Calculated properties

When iron at the iridium position (Fe_Ir) in Ca3Ir2Ge4 (C2/m) (1 in 8) is calculated with r2SCAN (remark: doubtful), the net spin magnetization integrated over the cell is 1.821 μB and the largest single-site spin moment (m_max) is 2.444 μB.

We ran r2SCAN on manganese at the copper position (Mn_Cu) in lautite (CuAsS) (Pnma) (1 in 8) and found that its energy of substitution is -0.2 eV.

When titanium at the tungsten position (Ti_W) (site 3 of 5) in ordered WGe0.2Si1.8 (I4mm) (20% Ti) is calculated with LAK, the electronic DOS in a window of about ±0.4 eV centered on the Fermi energy is 0.193 states/eV per atom.

When the (001) surface of Rb2CdF4 (I4/mmm) (13.8 Å film) is calculated with PBEsol+D3, the electron affinity is 1.6 eV.

In experiments on UTi2O6 (C2/m), the formation enthalpy is -2978 kJ/mol (for the composition U₀.₉₇Ti₂.₀₃O₆, at 298 K, by oxide melt solution calorimetry). When brannerite-type UTi2O6 is calculated with SevenNet-l3i5 (machine-learned potential), the formation enthalpy is -3.1 eV per atom.

We ran r2SCAN on palladium at the silicon position (Pd_Si) in Zr2Si (I4/mcm) (1 in 8) and found that its length of lattice vector a is 6.618 Å, its c-axis length is 5.350 Å, its ⟨d_NN⟩ (dopant site, 10-fold coordination) is 2.824 Å and its relative change in volume per atom is 0.645 %.

When Cu2CdGeTe4 (I-42m) is calculated with HSE12s, the calculated energy separation between the highest filled and lowest empty states is 0.742 eV.

We ran r2SCAN+rVV10 on a neutral nickel-on-aluminum antisite defect (Ni_Al) in RuNiGaAl (Pmmm) (32-atom cell, from the pure elements) and found that its ΔE_f is 1.7 eV.

When Fe substituting for Mg in MgSc3S (Pm-3m) (1 in 8) is calculated with PBEsol+DMFT, the largest long-lived d-shell local moment in the paramagnetic state is 1.439 μB and the largest unscreened (instantaneous) d-shell local moment is 2.281 μB.

When zinc at the cobalt position (Zn_Co) in AgCoF4 (P2/m) (1 in 4) is calculated with vdW-DF-cx (remark: doubtful: it includes the strain energy of another functional's geometry), the energy of substitution is -1.5 eV.

When Fe substituting for Ge in Sr3Ga3Ge2TaO14 (P321) (1 in 4) is calculated with PBEsol (remark: doubtful), the calculated largest E_g near the Fermi energy is 0.916 eV.

We ran HSE12s on the (100) surface of MgHf4N5 (I4/m) (10.6 Å film) and found that its electronic DOS in a window of about ±0.2 eV centered on the Fermi energy is 0.297 states/eV per atom.